{"compound": "Hf3NbTi2C6", "space_group": "C2/m", "system": "+0.5% (001) biaxial strain", "method": "PBE", "lattice constant a [Å]": 16.64, "lattice constant b [Å]": 3.215, "lattice constant c [Å]": 5.523, "density [g/cm³]": 9.469, "mean distance to the nearest neighbour [Å]": 2.245, "shortest distance from Ti to its first shell of neighbours [Å]": 2.211}
{"compound": "LiCaP", "space_group": "P-62m", "system": "+2% (0001) biaxial strain", "method": "PBEsol", "lattice constant a [Å]": 7.047, "lattice constant c [Å]": 4.073, "density [g/cm³]": 2.218, "mean distance to the nearest neighbour [Å]": 2.758, "shortest distance from Li to its first shell of neighbours [Å]": 2.626, "longest distance from Li to its first shell of neighbours [Å]": 3.277}
{"compound": "T2-Mo5B2Si", "system": "-1.2% (001) biaxial strain", "method": "r2SCAN", "lattice constant a [Å]": 5.949, "lattice constant c [Å]": 11.22, "density [g/cm³]": 8.852, "mean distance to the nearest neighbour [Å]": 2.270, "shortest distance from B to its first shell of neighbours [Å]": 1.986, "longest distance from B to its first shell of neighbours [Å]": 2.392, "measured": "unstrained Mo5B2Si (T2, tetragonal D8, I4/mcm): density 8.8 g/cm³; unstrained Mo5B2Si (I4/mcm): a = 6.01, c = 11.049 Å (diffraction)"}
{"compound": "CaTiO2Se", "space_group": "P4/mmm", "method": "PBE", "lattice constant a [Å]": 3.932, "lattice constant c [Å]": 5.225, "density [g/cm³]": 4.088, "mean distance to the nearest neighbour [Å]": 2.258}